DFT results

Q: What does DFT-PBE give for Zr7C3N4 (space group C2/m) (+0.8% biaxial strain in the (001) plane)?
A: The V/N is 12.7 Å3/atom.

Q: What does DFT-PBEsol give for trigonal Pb3SSe2 (space group P-3m1)?
A: The V/N is 27.5 Å3/atom.

Task: estimate the SevenNet-l3i5 (machine-learned potential) result for monoclinic SnWO5 (space group Cc) (at 2 GPa).
Answer: V/N 12.3 Å3/atom

Task: estimate the LAK result for MoCoB (space group Pnma).
Answer: V/N 10.4 Å3/atom
Experimentally, it has a volume of 10.39 Å³/atom (diffraction).

Q: What does DFT-PBE give for hexagonal Zn2InGaO5 (space group P63/mmc)?
A: The V/N is 12.3 Å3/atom.

Task: estimate the DFT-PBEsol result for rock-salt tin monophosphide (-4.5% uniaxial strain along [001]).
Answer: V/N 20.3 Å3/atom

Q: What does PET-MAD-S 1.6 (machine-learned potential) give for tetragonal Ti2CdN2 (space group P4mm) (at 10 GPa)?
A: The V/N is 14.8 Å3/atom.

Q: What does DFT-PBE give for MnP-type chromium phosphide?
A: The V/N is 12.2 Å3/atom.
When it is measured, the volume is 12.47 Å³/atom (diffraction).

Task: estimate the optB88-vdW result for monoclinic zirconium tetrachloride (ZrCl4) (space group P2/c) (-2% uniaxial strain along [100]).
Answer: V/N 25.6 Å3/atom
In experiments on unstrained ZrCl4 (P2/c), the volume is 27.82 Å³/atom (diffraction).

Task: estimate the DFT-r2SCAN result for tetragonal Ba3Zr2TiO9 (space group P4/mmm).
Answer: V/N 14.2 Å3/atom

Q: What does DFT-PBEsol give for Ga2AlAs3 (space group I-4m2)?
A: The V/N is 22.8 Å3/atom.

Q: What does DFT-r2SCAN give for NaPb (space group P4/mmm)?
A: The V/N is 27.7 Å3/atom.
Experiment gives NaPb (I41/acd) a volume of 31.04 Å³/atom (diffraction).